According to HSE06, moly disilicide in P6₂22, No. 180 (cell parameters taken from CrSi₂) has a theoretical smallest direct gap of 1.267 eV. Experimentally, unstrained WO3 (P21/c) has a smallest direct gap of 3.5 eV (direct optical gap, photoelectrochemical). At the HSEsol level, tungstic oxide in Pm3̄m, No. 221 ((110)-plane biaxial strain: +0.8%) shows a theoretical smallest direct gap of 2.735 eV. According to HSE06, GeBi2Se2Te2 in Imm2 has a theoretical smallest direct gap of 0.336 eV. At the r2SCAN+rVV10 level, SrCaZr2O6 in Imm2 shows a theoretical smallest direct gap of 4.283 eV. At the HSE06@PBE level, Cl₆CsKTe in F4̄3m, No. 216 (+2% strain along the [110] axis, no transverse cell relaxation) shows a theoretical smallest direct gap of 3.675 eV. At the LDA level, beta-tin difluoride in P2₁2₁2₁, No. 19 (uniaxially strained by +1% along [100]) shows a theoretical smallest direct gap of 3.674 eV. At the HSE06@PBE level, InGaAl2Sb4 in Cm shows a theoretical smallest direct gap of 0.948 eV. According to PBEsol, N₈PbSi₅ in I4̄, No. 82 has a theoretical smallest direct gap of 2.161 eV. Experimentally, unstrained SiO2 (P42/mnm) has an optical gap of 8.75 eV (single crystal, 290 K, optical absorption threshold). At the PBE0@PBE level, β-quartz silicon(IV) oxide ((0001)-plane biaxial strain: +1.5%) shows a theoretical smallest direct gap of 8.361 eV. In experiments on unstrained ZnIn2S4 (hexagonal, P63mc), the band gap is 2.4 eV (powder, UV-vis diffuse reflectance). According to optB88-vdW, ZnIn2S4 in P63mc (-2% uniaxial strain along [1-100]) (remark: doubtful: the gap is so narrow that the bands may be crossed or inverted) has a theoretical smallest direct gap of 0.065 eV. At the HSE06 level, Ba2TiSnO6 in Pmm2 shows a theoretical smallest direct gap of 4.034 eV. At the GLLB-SC level, CCl₂P₂Sr₂ in C2/m, No. 12 ((001)-plane biaxial strain: -3%) shows a theoretical smallest direct gap of 2.648 eV. Experimentally, unstrained W0.5Mo0.5S2 (alloy, P63/mmc) has a smallest direct gap of 1.86 eV (300 K, A exciton transition energy, exciton binding not added). According to B3LYP, ordered W₀.₅Mo₀.₅S₂ in P6̄m2, No. 187 ([11̄00], [0001] shear strain component = +3.6%) has a theoretical smallest direct gap of 2.553 eV. According to r2SCAN, an ultrathin sheet of In₆SSe₅ has a theoretical smallest direct gap of 2.050 eV. Experiment gives ZrO2 (monoclinic, P21/c) a smallest direct gap of 5.3 eV (electron energy loss spectroscopy). At the PBEsol level, c-zirconium oxide shows a theoretical smallest direct gap of 3.754 eV. According to HSE06@PBE, Ba₄GaO₈Ta in C2/m, No. 12 (uniaxially strained by +2.4% along [100]) has a theoretical smallest direct gap of 5.006 eV. At the AM05 level, Al₃As₃B₂P₂ in R3m, No. 160 ((112̄0)-plane biaxial strain: -1%) shows a theoretical smallest direct gap of 0.730 eV. At the HSE06@PBE level, AlGa7PAs7 in Cm shows a theoretical smallest direct gap of 1.134 eV. At the HSE06@PBE level, GaSBr in Pmmn (-1.2% uniaxial strain along [010]) shows a theoretical smallest direct gap of 2.216 eV. At the HSE06@PBE level, Pb4Sn3Te7 in C2/m shows a theoretical smallest direct gap of 0.652 eV. At the PBE level, Bi₂Mg₂Sr in P3̄m1, No. 164 shows a theoretical smallest direct gap of 0.567 eV. When AlGaO3 (alloy, R-3c) is measured, the band gap is 6.45 eV (film, XPS energy-loss onset). According to HSE06@PBE, monoclinic AlGaO₃ ((010)-plane biaxial strain: +1.2%) has a theoretical smallest direct gap of 4.702 eV. At the r2SCANh level, C₂SiTi in P3m1, No. 156 (at 3 gigapascals) shows a theoretical smallest direct gap of 2.242 eV. According to PBE, WSi3O8 in C2 (-2% uniaxial strain along [001]) has a theoretical smallest direct gap of 1.428 eV. At the PBEsol+U level, BaCaO₆Ti₂ in P4mm, No. 99 (cell parameters taken from BaSrTi₂O₆) shows a theoretical smallest direct gap of 2.861 eV. According to PBE0, Al₂N₄ScY in C2/m, No. 12 has a theoretical smallest direct gap of 3.590 eV. According to PBE, Sr2OCl2 in Cmmm has a theoretical smallest direct gap of 3.792 eV. According to PBEsol, BaLa₂O₆Zr in P2₁/c, No. 14 (uniaxially strained by -2% along [010]) has a theoretical smallest direct gap of 2.389 eV. According to PBE0@PBE, AlBaGeH in P3m1, No. 156 (uniaxially strained by -0.75% along [0001]) has a theoretical smallest direct gap of 2.177 eV. At the HSE06@PBE level, MgO₆Si₂Zn in Cm, No. 8 shows a theoretical smallest direct gap of 5.613 eV. At the LDA level, Ti3SnO8 in C2/m shows a theoretical smallest direct gap of 1.633 eV. According to HSE06, PbFCl-type calcium hydride bromide ((001)-plane biaxial strain: -1%) has a theoretical smallest direct gap of 5.140 eV.